First-principles data

Cd5Ca [P6/mmm] was studied in r²SCAN+SOC, where its calculated band gap E_g equals 0.00 eV. Within HISS, CsRb2TlCl6 [R3] is found to have a calculated band gap E_g of 4.55 eV. AuCuIn2Te4 [I-42m] (on the lattice of AgCuIn2Te4) was studied in DFT-HSE06, where its calculated band gap E_g equals 0.40 eV. WZnN2 [P63/mmc] ((10-10)-plane biaxial strain: -2.25%, cell clamped out of plane) was studied in DFT-PBEsol, where its calculated band gap E_g equals 0.44 eV. Within r²SCAN-L, ZnInGa [P4/nmm] is found to have a calculated band gap E_g of 0.00 eV. ZnNi4La [Cmmm] (at the lattice parameters of LaPd4Zn) was studied in DFT-HSE06, where its calculated band gap E_g equals 0.00 eV. Within HISS, Ga2In2STe3 [P3m1] (ε_biax = +1.5% in the (0001) plane) is found to have a calculated band gap E_g of 1.01 eV. Within GW (G₀W₀@r²SCAN), Sc2Hf2O7 [C2/m] is found to have a calculated band gap E_g of 6.25 eV. V2NbS6 [R-3] was studied in r²SCAN+rVV10, where its calculated band gap E_g equals 0.00 eV. Within DFT-PBEsol, BaClBr [R-3m] is found to have a calculated band gap E_g of 4.98 eV. Within N12, NaCl-type SrO (shear strain of +2.4% between the [001] and [110] directions) is found to have a calculated band gap E_g of 3.34 eV. In experiments on unstrained SrO (Fm-3m), the band gap is 5.8 eV. InKSe2 [I-4m2] was studied in DFT-HSE06, where its calculated band gap E_g equals 1.83 eV. When InKSe2 (C2/c) is measured, the band gap is 2.71 eV (film, UV/visible spectroscopy). Within rSCAN, BaGe2Br6 [C2/m] (at the lattice parameters of PbGe2Br6) is found to have a calculated band gap E_g of 2.76 eV. InAlN2 [P3m1] was studied in DFT-PBEsol, where its calculated band gap E_g equals 0.95 eV. In experiments on Al0.5In0.5N (alloy, wurtzite, P63mc), the optical gap is 2.56 eV (film, sputtered on sapphire, degenerate n-type 10^20-10^21 cm-3, Burstein-Moss shifted). In3Y [P63/mmc] was studied in rVV10, where its calculated band gap E_g equals 0.00 eV. Measurements on In3Y (L1_2, Pm-3m) find a band gap of 0 eV (a metal, no gap). pyrite-type SiN2 (uniaxially strained by -1% along [111]) was studied in DFT-HSE06, where its calculated band gap E_g equals 6.75 eV.